Simulation summary

Sn2Ni5 (P4/mmm, tetragonal) / r²SCAN / density of electronic states g(E) within roughly 0.2 eV on either side of the Fermi level 0.433 states/eV per atom / G_Hill 54.37 GPa / aggregate Young's modulus Y (VRH) 146.2 GPa / elastic stiffness c11 191.0 GPa / elastic stiffness c12 128.9 GPa / elastic stiffness c13 142.7 GPa
Al5GaN5Sb (P3m1, trigonal), +2.25% biaxial strain in the (0001) plane, other dimensions held / r²SCAN+rVV10 / ⟨dNN⟩ 1.992 Å / smallest first-neighbour distance of antimony 2.775 Å / maximum first-shell Sb–neighbour separation r_max 3.170 Å
GaAl3SbAs3 (P3m1), +1.2% biaxial strain in the (0001) plane / MACE-MPA-0 (machine-learned potential) / cell volume per atom 25.4 Å³ per atom
Zn5MgTe6 (P3m1, trigonal) / HSE / effective mass of electrons 0.13 m_e
In4Al2SbPAs4 (Cm, monoclinic) / r²SCAN+rVV10 / effective mass of electrons 0.07 m_e
C14H12F12I2N2 (P-1, triclinic), at 2 GPa / r²SCAN+D3(BJ) / cell volume per atom 10.4 Å³ per atom [experiment: C14H12F12I2N2 (P-1) at ambient pressure: volume 12.08 Å³/atom (90 K, diffraction)]
BaGe2 (P-3m1, trigonal), on the lattice of BaSi2 / LDA (VWN)+SOC / density of electronic states g(E) within roughly 0.2 eV on either side of the Fermi level 0.147 states/eV per atom
Ir2NiSe4 (C2/m, monoclinic) / r²SCAN / density of electronic states g(E) within roughly 0.2 eV on either side of the Fermi level 0.718 states/eV per atom
CoGaF6 (R-3, rhombohedral), +0.75% uniaxial strain along [0001] / GGA-PBEsol / cell volume per atom 11.8 Å³ per atom
C4H5F3O3 (P-1, triclinic), at 3 GPa / r²SCAN+D3(BJ) / theoretical energy gap 5.34 eV
chalcostibite CuSbS2 / M06-SX / theoretical energy gap 2.07 eV [experiment: band gap 1.5 eV]
SnIn2Cu4 (R-3m, rhombohedral), at 12 GPa / rSCAN / theoretical energy gap 0.00 eV